Relaxed structures from a DFT study of Sb on W's site in WS2 (P63/mmc)

They can include metastable forms and reference structures, such as a clean host or a free molecule. Learned potentials proposed many of the starting structures, and made any amorphous part.

A periodic cell (S36SbW17, charge +1), relaxed in HSE06:
54
Lattice="9.5115 0 0 4.7557 8.2372 0 0 0 12.4942" pbc="T T T"
S 4.738 0.905 1.537
S 7.973 6.434 1.507
S 11.07 6.402 1.533
S 1.694 0.796 1.55
S 7.827 0.854 1.585
S 3.187 3.674 1.574
S 6.356 3.656 1.58
S 9.465 3.815 1.554
S 4.755 6.43 1.581
W 3.232 1.843 3.12
W 6.237 1.811 3.121
Sb 9.623 1.899 3.12
W 4.775 4.591 3.12
W 11.135 4.628 3.12
W 7.883 4.703 3.12
W 6.434 7.219 3.119
W 12.603 7.24 3.119
W 9.506 7.32 3.12
S 1.695 0.794 4.688
S 4.738 0.903 4.703
S 7.827 0.854 4.654
S 3.187 3.673 4.666
S 6.356 3.655 4.66
S 9.466 3.815 4.688
S 4.756 6.43 4.657
S 7.973 6.434 4.732
S 11.071 6.401 4.706
S 3.168 1.829 7.821
S 6.339 1.828 7.821
S 9.509 1.829 7.82
S 4.754 4.574 7.821
S 7.924 4.574 7.821
S 11.094 4.574 7.82
S 6.338 7.321 7.822
S 9.51 7.322 7.823
S 12.679 7.321 7.82
W 1.588 0.919 9.368
W 4.759 0.92 9.368
W 7.929 0.919 9.368
W 3.173 3.664 9.368
W 6.344 3.664 9.368
W 9.514 3.664 9.367
W 4.758 6.41 9.367
W 7.929 6.41 9.368
W 11.101 6.41 9.367
S 3.167 1.83 10.916
S 6.339 1.829 10.915
S 9.509 1.829 10.915
S 4.753 4.575 10.914
S 7.924 4.575 10.913
S 11.094 4.575 10.914
S 6.338 7.321 10.914
S 9.511 7.321 10.913
S 12.679 7.321 10.914

A periodic cell (S36SbW17, net moment 1 μB), relaxed in HSE06:
54
Lattice="9.5115 0 0 4.7557 8.2372 0 0 0 12.4942" pbc="T T T"
S 1.691 0.807 1.55
S 4.75 0.904 1.532
S 7.963 6.43 1.532
S 11.078 6.412 1.534
S 7.849 0.87 1.597
S 3.17 3.665 1.576
S 6.343 3.666 1.584
S 9.47 3.809 1.551
S 4.757 6.41 1.585
W 3.237 1.827 3.12
W 6.247 1.815 3.12
Sb 9.625 1.901 3.12
W 4.756 4.576 3.12
W 11.124 4.636 3.12
W 7.888 4.674 3.12
W 6.41 7.24 3.119
W 12.617 7.25 3.119
W 9.511 7.324 3.12
S 7.85 0.869 4.643
S 1.692 0.805 4.689
S 4.75 0.903 4.708
S 3.171 3.664 4.663
S 6.344 3.665 4.656
S 9.471 3.808 4.689
S 4.758 6.41 4.654
S 7.963 6.429 4.708
S 11.079 6.411 4.705
S 3.168 1.829 7.821
S 6.339 1.829 7.82
S 9.509 1.829 7.82
S 4.753 4.574 7.82
S 7.924 4.574 7.821
S 11.094 4.574 7.819
S 6.338 7.321 7.821
S 9.51 7.322 7.822
S 12.68 7.322 7.819
W 1.588 0.919 9.368
W 4.759 0.919 9.368
W 7.929 0.919 9.368
W 3.173 3.664 9.368
W 6.343 3.664 9.368
W 9.514 3.664 9.367
W 4.758 6.41 9.367
W 7.929 6.41 9.368
W 11.1 6.41 9.367
S 3.167 1.829 10.916
S 6.34 1.829 10.916
S 9.509 1.829 10.915
S 4.753 4.575 10.915
S 7.923 4.575 10.914
S 11.094 4.575 10.915
S 6.338 7.321 10.915
S 9.511 7.321 10.914
S 12.68 7.321 10.915

A periodic cell (S36SbW17, charge -2, net moment 1 μB), relaxed in HSE06:
54
Lattice="9.5115 0 0 4.7557 8.2372 0 0 0 12.4942" pbc="T T T"
S 1.727 0.83 1.527
S 4.777 0.909 1.528
S 7.819 0.852 1.536
S 9.511 3.832 1.528
S 11.1 6.434 1.538
S 3.166 3.66 1.587
S 6.352 3.677 1.588
S 4.773 6.404 1.589
S 7.956 6.428 1.57
W 3.258 1.808 3.123
W 6.269 1.826 3.122
Sb 9.553 1.856 3.123
W 4.752 4.57 3.123
W 7.917 4.639 3.122
W 11.118 4.659 3.123
W 6.388 7.279 3.123
W 9.532 7.338 3.123
W 12.648 7.263 3.123
S 1.73 0.829 4.719
S 4.778 0.908 4.717
S 7.819 0.85 4.709
S 3.166 3.66 4.659
S 6.352 3.676 4.656
S 9.511 3.829 4.718
S 4.773 6.403 4.658
S 7.957 6.427 4.676
S 11.101 6.432 4.708
S 3.183 1.837 7.82
S 6.354 1.837 7.82
S 9.524 1.839 7.82
S 4.768 4.584 7.819
S 7.938 4.583 7.821
S 11.109 4.583 7.82
S 6.352 7.328 7.821
S 9.524 7.33 7.821
S 12.695 7.331 7.819
W 1.602 0.927 9.37
W 4.773 0.927 9.371
W 7.944 0.927 9.37
W 3.187 3.672 9.37
W 6.357 3.671 9.37
W 9.528 3.673 9.371
W 4.772 6.418 9.37
W 7.942 6.418 9.37
W 11.115 6.419 9.369
S 3.182 1.837 10.92
S 6.355 1.837 10.921
S 9.524 1.837 10.921
S 4.768 4.583 10.921
S 7.937 4.583 10.919
S 11.11 4.584 10.919
S 6.353 7.329 10.919
S 9.525 7.329 10.919
S 12.694 7.33 10.92

A periodic cell (S36SbW17, charge -3), relaxed in HSE06:
54
Lattice="9.5115 0 0 4.7557 8.2372 0 0 0 12.4942" pbc="T T T"
S 1.754 0.83 1.495
S 7.765 0.821 1.463
S 4.778 0.912 1.532
S 9.524 3.854 1.499
S 11.103 6.435 1.543
S 3.167 3.661 1.585
S 6.361 3.676 1.589
S 4.777 6.414 1.592
S 7.953 6.426 1.578
W 3.253 1.808 3.123
W 6.277 1.822 3.121
Sb 9.491 1.814 3.126
W 4.756 4.573 3.123
W 7.937 4.63 3.122
W 11.114 4.653 3.122
W 6.39 7.301 3.124
W 9.534 7.341 3.123
W 12.649 7.274 3.125
S 4.781 0.91 4.713
S 3.167 3.661 4.66
S 6.362 3.675 4.653
S 9.523 3.849 4.746
S 4.777 6.412 4.657
S 7.954 6.425 4.667
S 11.103 6.431 4.703
S 1.758 0.829 4.751
S 7.765 0.82 4.783
S 3.185 1.838 7.819
S 6.355 1.837 7.817
S 9.524 1.841 7.817
S 4.769 4.587 7.815
S 7.939 4.584 7.82
S 11.11 4.584 7.819
S 6.351 7.328 7.82
S 9.525 7.332 7.819
S 12.697 7.334 7.817
W 1.602 0.927 9.369
W 4.774 0.929 9.372
W 7.944 0.928 9.37
W 3.19 3.673 9.37
W 6.356 3.671 9.368
W 9.529 3.673 9.372
W 4.771 6.418 9.372
W 7.942 6.418 9.37
W 11.117 6.419 9.368
S 3.183 1.838 10.922
S 6.358 1.837 10.924
S 9.526 1.837 10.923
S 4.772 4.583 10.925
S 7.936 4.582 10.92
S 11.112 4.585 10.921
S 6.354 7.33 10.921
S 9.527 7.329 10.921
S 12.696 7.331 10.922

A periodic cell (S36SbW17, charge -1, net moment 2 μB), relaxed in HSE06:
54
Lattice="9.5115 0 0 4.7557 8.2372 0 0 0 12.4942" pbc="T T T"
S 1.72 0.813 1.52
S 7.793 0.837 1.532
S 4.752 0.906 1.539
S 9.491 3.828 1.523
S 7.958 6.425 1.544
S 11.081 6.413 1.541
S 3.172 3.666 1.578
S 6.349 3.666 1.584
S 4.761 6.419 1.587
W 3.232 1.828 3.12
W 6.255 1.82 3.12
Sb 9.561 1.865 3.12
W 4.757 4.578 3.12
W 11.121 4.632 3.12
W 7.904 4.658 3.12
W 6.407 7.262 3.12
W 9.513 7.325 3.12
W 12.622 7.255 3.12
S 1.721 0.812 4.719
S 7.793 0.836 4.708
S 4.753 0.905 4.7
S 3.173 3.666 4.662
S 6.35 3.666 4.655
S 9.491 3.827 4.717
S 4.762 6.418 4.653
S 7.958 6.425 4.696
S 11.081 6.412 4.699
S 3.17 1.83 7.82
S 6.341 1.829 7.819
S 9.51 1.83 7.818
S 4.755 4.576 7.818
S 7.925 4.575 7.82
S 11.096 4.575 7.819
S 6.339 7.321 7.82
S 9.511 7.323 7.821
S 12.681 7.322 7.818
W 1.589 0.919 9.367
W 4.76 0.92 9.368
W 7.931 0.919 9.367
W 3.174 3.665 9.367
W 6.344 3.664 9.367
W 9.515 3.664 9.368
W 4.759 6.41 9.368
W 7.929 6.41 9.367
W 11.102 6.41 9.367
S 3.169 1.83 10.916
S 6.341 1.829 10.917
S 9.511 1.83 10.917
S 4.755 4.575 10.916
S 7.924 4.575 10.915
S 11.096 4.576 10.915
S 6.339 7.321 10.915
S 9.511 7.321 10.914
S 12.681 7.322 10.916

A periodic cell (S36SbW17, charge -1), relaxed in HSE06 with forces of up to 0.12 eV/Å left:
54
Lattice="9.5115 0 0 4.7557 8.2372 0 0 0 12.4942" pbc="T T T"
S 4.764 0.904 1.52
S 11.087 6.426 1.528
S 1.683 0.828 1.562
S 7.859 0.874 1.595
S 3.156 3.656 1.582
S 6.336 3.674 1.583
S 9.487 3.801 1.557
S 4.761 6.394 1.583
S 7.953 6.425 1.557
W 3.249 1.803 3.12
W 6.255 1.819 3.12
Sb 9.578 1.881 3.12
W 4.743 4.567 3.12
W 7.896 4.646 3.12
W 11.109 4.656 3.12
W 6.383 7.259 3.12
W 9.521 7.332 3.12
W 12.632 7.255 3.12
S 7.859 0.872 4.645
S 1.685 0.826 4.677
S 4.764 0.903 4.72
S 3.156 3.656 4.658
S 6.336 3.673 4.656
S 9.488 3.799 4.683
S 4.761 6.393 4.658
S 7.953 6.425 4.683
S 11.087 6.426 4.712
S 3.169 1.829 7.819
S 6.341 1.829 7.818
S 9.51 1.83 7.818
S 4.754 4.575 7.817
S 7.925 4.575 7.819
S 11.095 4.575 7.818
S 6.339 7.321 7.819
S 9.511 7.322 7.82
S 12.681 7.322 7.818
W 1.588 0.918 9.367
W 4.759 0.919 9.368
W 7.93 0.919 9.367
W 3.173 3.664 9.367
W 6.344 3.664 9.368
W 9.514 3.665 9.368
W 4.758 6.409 9.367
W 7.929 6.41 9.367
W 11.101 6.41 9.367
S 3.168 1.829 10.916
S 6.341 1.829 10.917
S 9.51 1.83 10.917
S 4.754 4.575 10.917
S 7.924 4.575 10.915
S 11.095 4.576 10.916
S 6.339 7.321 10.916
S 9.511 7.322 10.915
S 12.681 7.322 10.916

A periodic cell (S36SbW17, charge +1), relaxed in DD-RSH-CAM:
54
Lattice="9.5115 0 0 4.7557 8.2372 0 0 0 12.4942" pbc="T T T"
S 1.695 0.796 1.546
S 4.74 0.906 1.535
S 9.466 3.817 1.548
S 7.973 6.434 1.507
S 11.072 6.404 1.531
S 7.827 0.854 1.577
S 3.187 3.674 1.571
S 6.355 3.657 1.575
S 4.756 6.429 1.576
W 3.231 1.842 3.12
W 6.242 1.813 3.121
Sb 9.619 1.896 3.12
W 4.775 4.591 3.12
W 11.134 4.628 3.12
W 7.883 4.7 3.12
W 6.431 7.22 3.119
W 12.607 7.242 3.119
W 9.507 7.321 3.12
S 1.696 0.795 4.693
S 4.74 0.904 4.705
S 7.826 0.853 4.663
S 3.186 3.674 4.668
S 6.355 3.656 4.665
S 9.467 3.816 4.692
S 4.756 6.429 4.663
S 7.973 6.434 4.732
S 11.073 6.402 4.708
S 3.168 1.829 7.819
S 6.338 1.828 7.818
S 9.509 1.828 7.817
S 4.753 4.574 7.818
S 7.923 4.574 7.819
S 11.094 4.573 7.818
S 6.338 7.32 7.82
S 9.51 7.322 7.82
S 12.679 7.321 7.817
W 1.588 0.919 9.368
W 4.759 0.92 9.368
W 7.929 0.918 9.368
W 3.173 3.664 9.368
W 6.344 3.664 9.368
W 9.514 3.664 9.367
W 4.758 6.41 9.367
W 7.929 6.41 9.367
W 11.101 6.41 9.367
S 3.167 1.83 10.918
S 6.339 1.828 10.918
S 9.508 1.829 10.918
S 4.753 4.575 10.917
S 7.923 4.574 10.915
S 11.094 4.574 10.916
S 6.337 7.321 10.916
S 9.511 7.321 10.915
S 12.679 7.321 10.917

A periodic cell (S36SbW17, net moment 1 μB), relaxed in DD-RSH-CAM:
54
Lattice="9.5115 0 0 4.7557 8.2372 0 0 0 12.4942" pbc="T T T"
S 1.694 0.805 1.543
S 4.75 0.904 1.531
S 9.472 3.814 1.543
S 7.962 6.429 1.533
S 11.078 6.413 1.533
S 7.846 0.868 1.589
S 3.168 3.663 1.576
S 6.344 3.664 1.582
S 4.757 6.411 1.583
W 3.239 1.825 3.12
W 6.248 1.815 3.12
Sb 9.626 1.903 3.12
W 4.758 4.579 3.12
W 11.123 4.639 3.12
W 7.892 4.674 3.12
W 6.41 7.243 3.12
W 9.514 7.326 3.12
W 12.618 7.251 3.119
S 1.695 0.804 4.697
S 4.751 0.903 4.709
S 7.847 0.866 4.651
S 3.168 3.662 4.663
S 6.344 3.664 4.657
S 9.472 3.813 4.697
S 4.757 6.411 4.657
S 7.962 6.429 4.707
S 11.079 6.413 4.707
S 3.169 1.829 7.82
S 6.34 1.828 7.819
S 9.509 1.829 7.818
S 4.754 4.574 7.819
S 7.924 4.574 7.82
S 11.095 4.574 7.819
S 6.338 7.32 7.821
S 9.511 7.322 7.822
S 12.68 7.322 7.819
W 1.586 0.917 9.368
W 4.757 0.918 9.368
W 7.928 0.918 9.367
W 3.172 3.663 9.368
W 6.341 3.663 9.368
W 9.512 3.663 9.367
W 4.756 6.408 9.367
W 7.927 6.409 9.367
W 11.099 6.409 9.367
S 3.168 1.83 10.916
S 6.34 1.829 10.917
S 9.509 1.829 10.917
S 4.753 4.575 10.916
S 7.923 4.575 10.914
S 11.095 4.575 10.915
S 6.338 7.321 10.915
S 9.511 7.321 10.914
S 12.68 7.322 10.916

A periodic cell (S36SbW17, charge -2, net moment 1 μB), relaxed in DD-RSH-CAM with forces of up to 0.11 eV/Å left:
54
Lattice="9.5115 0 0 4.7557 8.2372 0 0 0 12.4942" pbc="T T T"
S 1.729 0.829 1.52
S 4.777 0.908 1.525
S 7.819 0.852 1.532
S 9.51 3.834 1.521
S 11.1 6.434 1.534
S 3.163 3.659 1.584
S 6.353 3.675 1.586
S 4.772 6.406 1.588
S 7.956 6.428 1.567
W 3.262 1.806 3.123
W 6.269 1.823 3.122
Sb 9.56 1.86 3.123
W 4.754 4.571 3.123
W 7.923 4.642 3.122
W 11.117 4.662 3.122
W 6.393 7.282 3.124
W 9.534 7.339 3.123
W 12.645 7.265 3.124
S 1.732 0.827 4.726
S 4.778 0.907 4.72
S 7.819 0.85 4.713
S 3.163 3.659 4.661
S 6.353 3.674 4.657
S 9.51 3.831 4.725
S 4.772 6.405 4.66
S 7.956 6.427 4.679
S 11.1 6.432 4.712
S 3.184 1.838 7.82
S 6.354 1.837 7.819
S 9.524 1.839 7.818
S 4.768 4.584 7.816
S 7.938 4.583 7.82
S 11.109 4.583 7.819
S 6.351 7.328 7.821
S 9.524 7.33 7.82
S 12.695 7.331 7.818
W 1.6 0.925 9.369
W 4.771 0.926 9.371
W 7.942 0.926 9.37
W 3.187 3.671 9.37
W 6.354 3.67 9.37
W 9.527 3.672 9.371
W 4.769 6.415 9.371
W 7.941 6.417 9.37
W 11.113 6.417 9.369
S 3.182 1.837 10.921
S 6.355 1.837 10.922
S 9.525 1.837 10.922
S 4.769 4.583 10.924
S 7.936 4.583 10.919
S 11.11 4.584 10.92
S 6.352 7.329 10.92
S 9.525 7.329 10.92
S 12.695 7.33 10.921

A periodic cell (S36SbW17, charge -3), relaxed in DD-RSH-CAM:
54
Lattice="9.5115 0 0 4.7557 8.2372 0 0 0 12.4942" pbc="T T T"
S 1.753 0.831 1.494
S 7.765 0.821 1.461
S 4.778 0.912 1.529
S 9.524 3.854 1.499
S 11.104 6.436 1.54
S 3.166 3.661 1.583
S 6.362 3.676 1.588
S 4.777 6.415 1.591
S 7.954 6.427 1.575
W 3.254 1.806 3.123
W 6.277 1.821 3.12
Sb 9.49 1.813 3.126
W 4.755 4.572 3.123
W 7.939 4.632 3.121
W 11.113 4.655 3.122
W 6.393 7.301 3.124
W 9.535 7.341 3.123
W 12.647 7.274 3.125
S 4.782 0.91 4.715
S 3.166 3.661 4.662
S 6.363 3.675 4.654
S 9.524 3.849 4.747
S 4.777 6.413 4.658
S 7.955 6.426 4.671
S 11.103 6.431 4.706
S 1.758 0.829 4.752
S 7.765 0.82 4.785
S 3.185 1.838 7.816
S 6.355 1.837 7.814
S 9.524 1.841 7.814
S 4.769 4.587 7.812
S 7.939 4.584 7.818
S 11.11 4.584 7.816
S 6.35 7.327 7.817
S 9.524 7.332 7.817
S 12.697 7.334 7.814
W 1.602 0.927 9.368
W 4.774 0.93 9.372
W 7.944 0.927 9.37
W 3.19 3.673 9.37
W 6.355 3.67 9.367
W 9.529 3.673 9.372
W 4.77 6.417 9.373
W 7.942 6.418 9.37
W 11.117 6.419 9.368
S 3.183 1.837 10.925
S 6.358 1.837 10.926
S 9.526 1.837 10.926
S 4.772 4.582 10.928
S 7.934 4.582 10.922
S 11.111 4.585 10.923
S 6.353 7.33 10.923
S 9.526 7.329 10.924
S 12.695 7.331 10.925

A periodic cell (S36SbW17, charge -1, net moment 2 μB), relaxed in DD-RSH-CAM:
54
Lattice="9.5115 0 0 4.7557 8.2372 0 0 0 12.4942" pbc="T T T"
S 1.718 0.815 1.516
S 7.792 0.836 1.523
S 4.753 0.907 1.538
S 9.492 3.828 1.518
S 7.955 6.424 1.545
S 11.082 6.414 1.54
S 3.17 3.664 1.577
S 6.35 3.666 1.582
S 4.761 6.418 1.584
W 3.234 1.826 3.12
W 6.258 1.82 3.12
Sb 9.554 1.863 3.12
W 4.759 4.58 3.12
W 11.12 4.636 3.12
W 7.909 4.657 3.119
W 6.406 7.267 3.12
W 9.516 7.327 3.12
W 12.625 7.257 3.12
S 1.719 0.814 4.723
S 7.793 0.835 4.716
S 4.754 0.905 4.701
S 3.17 3.664 4.662
S 6.35 3.665 4.657
S 9.493 3.827 4.722
S 4.762 6.417 4.656
S 7.956 6.424 4.694
S 11.083 6.413 4.7
S 3.17 1.831 7.819
S 6.341 1.83 7.818
S 9.511 1.831 7.817
S 4.755 4.576 7.817
S 7.925 4.575 7.819
S 11.096 4.575 7.819
S 6.339 7.321 7.82
S 9.511 7.323 7.819
S 12.682 7.322 7.818
W 1.587 0.918 9.367
W 4.758 0.919 9.368
W 7.929 0.918 9.368
W 3.173 3.664 9.368
W 6.342 3.663 9.367
W 9.514 3.663 9.368
W 4.757 6.408 9.368
W 7.928 6.409 9.368
W 11.1 6.409 9.367
S 3.17 1.83 10.917
S 6.341 1.83 10.918
S 9.511 1.83 10.918
S 4.755 4.575 10.919
S 7.924 4.575 10.915
S 11.097 4.576 10.916
S 6.34 7.321 10.916
S 9.512 7.321 10.916
S 12.682 7.322 10.917

A periodic cell (S36SbW17, charge -1), relaxed in DD-RSH-CAM with forces of up to 0.11 eV/Å left:
54
Lattice="9.5115 0 0 4.7557 8.2372 0 0 0 12.4942" pbc="T T T"
S 4.766 0.904 1.517
S 11.088 6.428 1.525
S 1.684 0.831 1.56
S 7.856 0.872 1.588
S 3.156 3.656 1.581
S 6.337 3.674 1.581
S 9.49 3.8 1.555
S 4.762 6.394 1.581
S 7.952 6.426 1.556
W 3.251 1.802 3.12
W 6.255 1.819 3.12
Sb 9.569 1.876 3.12
W 4.744 4.567 3.12
W 7.898 4.644 3.12
W 11.109 4.658 3.12
W 6.382 7.261 3.12
W 9.521 7.332 3.12
W 12.633 7.254 3.12
S 1.685 0.829 4.68
S 4.766 0.903 4.723
S 7.857 0.871 4.652
S 3.156 3.656 4.659
S 6.337 3.674 4.658
S 9.49 3.798 4.685
S 4.762 6.393 4.66
S 7.952 6.426 4.684
S 11.088 6.427 4.714
S 3.169 1.829 7.817
S 6.341 1.829 7.817
S 9.51 1.83 7.817
S 4.754 4.574 7.816
S 7.925 4.574 7.817
S 11.095 4.574 7.817
S 6.339 7.32 7.818
S 9.511 7.322 7.818
S 12.681 7.322 7.816
W 1.588 0.918 9.367
W 4.759 0.919 9.368
W 7.93 0.919 9.367
W 3.173 3.664 9.367
W 6.344 3.664 9.368
W 9.514 3.665 9.368
W 4.758 6.409 9.367
W 7.929 6.41 9.367
W 11.101 6.41 9.367
S 3.168 1.829 10.918
S 6.341 1.829 10.919
S 9.51 1.829 10.918
S 4.754 4.575 10.919
S 7.924 4.575 10.917
S 11.095 4.575 10.918
S 6.339 7.321 10.917
S 9.511 7.321 10.916
S 12.681 7.322 10.918
